Calculated properties

Crystal & Symmetry & System & observed & Method & Remark & Result \\
\hline
PtV$_6$W & I4/mmm & - & - & DFT-PBEsol & - & electronic DOS in a window of about ±0.2 eV centered on the Fermi energy 0.699 states/eV per atom; G$_{VRH}$ 97.53 GPa; VRH Young's modulus 257.1 GPa; c$_{11}$ 356.8 GPa; c$_{12}$ 187.0 GPa; c$_{13}$ 162.2 GPa \\
silver aluminum selenide & P$\bar{4}$m2 & - & AgAlSe2 (chalcopyrite, I-42d): density = 5.07 g/cm³ (X-ray) & DFT-r2SCAN & - & lattice parameter a 3.940 Å; unit-cell parameter c 6.336 Å; mass density 4.944 g/cm³; avg. NN distance r$_{NN}$ 2.473 Å; average distance between Al and its 4 nearest neighbours 2.414 Å \\
TiRu2IrAl2 & Cmmm & - & - & DFT-HSE06 & - & theoretical bandgap 0.00 eV \\
lithium oxide & P4$_2$/mnm & [100] axis strained uniaxially by +0.75% & unstrained Li2O (Fm-3m): volume = 8.26 Å³/atom (diffraction) & vdW-DF-C09 & - & atomic volume 9.8 A^3/atom \\
PdPt$_3$ & I4/mmm & +3% biaxial strain parallel to (001), zero out-of-plane strain & - & DFT-HSE06 & - & wavenumber of the lowest-lying optical phonon at the Brillouin zone centre (negative if imaginary) -26.87 cm⁻¹ \\
AlC$_2$V & P3m1 & - & - & DFT-r2SCAN & - & mass density 3.885 g/cm³; avg. NN distance r$_{NN}$ 1.952 Å; lattice parameter a 3.428 Å; unit-cell parameter c 4.280 Å; avg. NN distance at the V site (4 neighbors) 1.971 Å \\
barium molybdate & I4$_1$/amd & - & - & PET-OMat-S (machine-learned potential) & - & G$_{VRH}$ 13.34 GPa; VRH Young's modulus 36.67 GPa; c$_{11}$ 84.47 GPa; c$_{12}$ 16.45 GPa; c$_{13}$ 30.75 GPa; c$_{33}$ 125.1 GPa \\
CsLiMnTe$_2$ & I$\bar{4}$m2 & +1.6% biaxial strain parallel to (001), zero out-of-plane strain & - & DFT-r2SCAN & not the ground state & wavenumber of the lowest-lying optical phonon at the Brillouin zone centre (negative if imaginary) 45.02 cm⁻¹ \\
As$_2$NaO$_7$Y & C2 & [100] axis strained uniaxially by +1% & - & DFT-PBEsol & without LO-TO splitting & top zone-centre optical mode 885 cm⁻¹ \\
AuCoCu & P3m1 & +1% (11$\bar{2}$0) biaxial strain & - & DFT-PBEsol & without LO-TO splitting & top zone-centre optical mode 243 cm⁻¹ \\
FrLiHgTeSe & C2221 & - & - & DSH & - & theoretical minimum direct band gap 1.994 eV \\
HfZr$_2$ & P$\bar{6}$m2 & - & - & SCAN & - & ΔH$_f$ 0.02 eV/atom \\
Mo$_5$Ti$_3$ & P$\bar{4}$m2 & - & - & DFT-r2SCAN & - & basal-plane ρ$_e$-ph at 300 K 21.84 μΩ cm; ρ$_c$ (phonon-limited, 300 K) 22.74 μΩ cm; λ$_{ep}$ 0.750; electron mean free path (EMFP) at 300 K 3.181 nm \\
AsCdGaSe & R3m & - & - & AM05 & doubtful: it includes the strain energy of another functional's geometry & ΔH$_f$ -0.42 eV/atom \\
Al$_3$GaN$_4$ & R3m & - & - & DFT-PBEsol & - & static relative permittivity 9.0 \\
Cd$_3$Mg$_2$Te$_5$ & I$\bar{4}$m2 & - & Cd0.6Mg0.4Te (alloy, F-43m): band gap = 2.35 eV (film, 5 K) & DFT-HSE06 & - & theoretical minimum direct band gap 2.141 eV \\
Ba$_3$Cd$_2$Sb$_4$Sr & Cm & - & - & DFT-r2SCAN & - & ΔH$_f$ -1.08 eV/atom \\
GeSbTe$_3$ & R3m & - & - & r2SCAN+rVV10 & - & electronic DOS in a window of about ±0.2 eV centered on the Fermi energy 0.463 states/eV per atom \\
CuPd$_7$ & Fm$\bar{3}$m & - & - & DFT-r2SCAN & doubtful & electronic DOS in a window of about ±0.2 eV centered on the Fermi energy 1.448 states/eV per atom \\
BaGa$_4$Sr & P6/mmm & - & - & DFT-PBEsol & - & atomic volume 26.4 A^3/atom \\
GeS$_6$Sn$_2$ & R$\bar{3}$ & - & - & HSE06+D3(BJ) & - & theoretical minimum direct band gap 2.201 eV; hole eff. mass (directional harmonic avg.) 0.935 mₑ; G$_{VRH}$ 28.91 GPa; VRH Young's modulus 71.32 GPa; c$_{11}$ 158.3 GPa; c$_{12}$ 42.27 GPa \\
Ti5MoN6 & P-62m & - & - & DFT-PBEsol & - & electronic DOS in a window of about ±0.4 eV centered on the Fermi energy 0.587 states/eV per atom; spin polarization ratio near the Fermi energy 0.17 %; G$_{VRH}$ 185.9 GPa; VRH Young's modulus 460.1 GPa; c$_{11}$ 535.8 GPa; c$_{12}$ 187.6 GPa \\
Al$_3$As$_4$In & P$\bar{4}$3m & - & - & DFT-r2SCAN & - & lattice parameter a 5.779 Å; mass density 4.263 g/cm³; avg. NN distance r$_{NN}$ 2.486 Å; minimum first-shell distance around Al 2.469 Å; maximum first-shell bond length around aluminum 2.469 Å \\
CuHgNaSe$_4$Sn & I$\bar{4}$ & - & - & r2SCAN+rVV10 & - & atomic volume 26.9 A^3/atom \\
FeCo4Mn & P6/mmm & +2.4% uniaxial strain along [0001] & - & OFR2 & doubtful & net magnetic moment μ 0.70 Bohr magnetons per atom \\
palmierite-type Ba$_3$Nb$_2$O$_8$ & R$\bar{3}$m & -1.6% (0001) biaxial strain & - & TASK & - & theoretical minimum direct band gap 6.131 eV \\
CdF$_2$I$_2$Rb$_2$ & I4/mmm & - & - & DFT-PBEsol & - & atomic volume 28.0 A^3/atom \\
AgCrHf & P4/nmm & - & - & mBEEF & - & theoretical bandgap 0.00 eV \\
Mo$_2$O$_6$TiV & R3 & - & - & r2SCAN+D3(BJ)-ATM & doubtful & net magnetic moment μ 0.10 Bohr magnetons per atom \\
Ca$_2$MnN$_2$ & C2/m & - & - & DFT-HSE06 & not the ground state; doubtful & ΔH$_f$ -0.59 eV/atom \\
LuSbO4 & I41/a & - & - & DFT-PBEsol & - & relative permittivity ε$_r$ (electronic contribution, averaged over directions) 4.818; n$_{avg}$ (long-wavelength limit, mean over directions) 2.195; optical birefringence (extraordinary minus ordinary) -0.055 \\
MoHfTaC3 & Imm2 & - & - & PBEsol+DMFT & - & max. long-lived d moment (PM state) 0.116 μB; largest instantaneous d-shell moment m$_{inst}$ 1.744 μB; m*/m$_{band}$ 1.071 \\